DFT results

1. Bi2Sr2Se5 (#164): rev-vdW-DF2 mean atomic volume 30 Å3/atom
2. κ-carbide Co3AlC, with the lattice vectors of MgCo3C: GGA-PBE maximum spin magnetic moment on a single atom 0.000 μB
3. Ti6ZrN7 (#12): GGA-PBE density of states within about 0.4 eV of the Fermi energy 0.408 states/eV per atom
4. SnSi3O8 (C2/m), C2/m order: r²SCAN mean atomic volume 9 Å3/atom
5. CoTi (#187): GGA-PBE mean atomic volume 14 Å3/atom
6. GaYN2 (#115), with the lattice vectors of InGaN2: GGA-PBEsol frequency of the lowest Γ-point optical mode (negative values denote imaginary frequencies) 154.3 1/cm, average ε_∞ 7.079, directionally averaged long-wavelength refractive index 2.661
7. tetragonal WSi2 (I4/mmm): r²SCAN density of states within about 0.2 eV of the Fermi energy 0.068 states/eV per atom
8. MgCa3F8 (#65), -1% equibiaxial strain in (010): GGA-PBE a 7.483 angstrom, unit-cell parameter b 10.85 angstrom, cell parameter along the c axis 3.805 angstrom, density ρ 3.189 g/cm3, mean distance to the closest neighbouring atom 2.259 angstrom, shortest center-to-vertex distance in the Mg coordination polyhedron 2.194 angstrom
9. IrCu (#123): SevenNet-l3i5 (machine-learned potential) elastic constant C44 77.50 GPa, Poisson's ratio (Hill) 0.433, longitudinal sound velocity v_l (polycrystalline) 4.063 km/s, polycrystalline transverse sound velocity 1.398 km/s, elastic Debye temperature θ_D 198.3 K
10. Ga3BAs4 (P-43m): PBEsol+D3 arithmetic mean of the Voigt and Reuss shear moduli 51.62 GPa, Hill-averaged Young's modulus 128.1 GPa, elastic constant C11 131.8 GPa, elastic constant C12 57.44 GPa, elastic constant C44 64.31 GPa
11. Al2Sc5P7 (#12): r²SCAN density ρ 3.231 g/cm3, mean distance to the closest neighbouring atom 2.564 angstrom, a 11.79 angstrom, unit-cell parameter b 5.274 angstrom, cell parameter along the c axis 8.258 angstrom, interaxial angle β in the conventional cell 97.44 °
12. trigonal Te (P3121), +2% biaxial strain in the (0001) plane, other dimensions held: DFT-LDA frequency of the lowest Γ-point optical mode (negative values denote imaginary frequencies) 79.73 1/cm
13. LaCuAl3 (I4mm): PET-OMat-S (machine-learned potential) ΔH_f -0.5 eV/atom
14. AuCu3O8 (Amm2), at 2 GPa: DFT-LDA (remark: doubtful: it relaxed to a cell whose proportions differ from the given one's by over 8%) mean atomic volume 9 Å3/atom
15. SnPd2Ag (#216): GGA-PBEsol density ρ 11.13 g/cm3, mean distance to the closest neighbouring atom 2.772 angstrom, a 6.401 angstrom, average nearest-neighbor distance at the 8-coordinate Pd site 2.772 angstrom
16. Sb4SSe3Te2, sheet: PBE0@PBE theoretical electronic band gap 1.4 eV
17. AgIrRu2 (#25), -1% equibiaxial strain in (001): PET-OMAD-S (machine-learned potential) strain energy E_s 4.005 meV atom⁻¹, mean in-plane normal stress in the tension-positive convention -4.626 GPa
18. VTiO4 (#3): PET-OMat-S (machine-learned potential) (remark: without LO-TO splitting) maximum zone-center phonon frequency (no LO-TO splitting) 959 1/cm
19. cubic barium metatitanate, ε_[110] = -2.4%, uniaxial: HSE03 theoretical E_g (direct) 2.917 eV; vs measured: unstrained BaTiO3 (Pm-3m): band gap = 3.41 eV (thermal gap from high-temperature equilibrium conductivity (above 600 C), conductivity minimum vs PO2)
20. Heusler SnCo2Ti (#225): vdW-DF-cx mean atomic volume 14 Å3/atom; vs measured: volume = 13.96 Å³/atom (diffraction)
21. Lu6ZnInC2 (P4/mmm): PBEsol+D3 density of states within about 0.2 eV of the Fermi energy 0.701 states/eV per atom
22. ReW3 (#123): LDA (VWN) density of states within about 0.2 eV of the Fermi energy 0.664 states/eV per atom, average Fermi velocity 5.547 10⁵ m/s
23. Ge2SbGaTe5 (#156), +1.6% equibiaxial strain in (0001): rev-vdW-DF2 a 4.262 angstrom, cell parameter along the c axis 16.45 angstrom, density ρ 6.255 g/cm3, mean distance to the closest neighbouring atom 2.944 angstrom, shortest center-to-vertex distance in the Te coordination polyhedron 2.806 angstrom, largest Te–ligand distance in the first coordination shell 3.203 angstrom
24. PdBa2O3 (#71), +1.5% equibiaxial strain in (001): DFT-LDA theoretical electronic band gap 0.0 eV